| Formula | Space group | Case | measured | Method | Average volume per atom [Å3/atom] |
|---|---|---|---|---|---|
| In2SbAs | Cm | Cm ordering | - | DFT (PBEsol) | 31.3 |
| cubic barium metastannate | - | -1.5% axial strain in the [110] direction | unstrained BaSnO3 (Pm-3m): volume = 13.87 Å³/atom (diffraction) | rigid-ion Morse (force field) | 13.9 |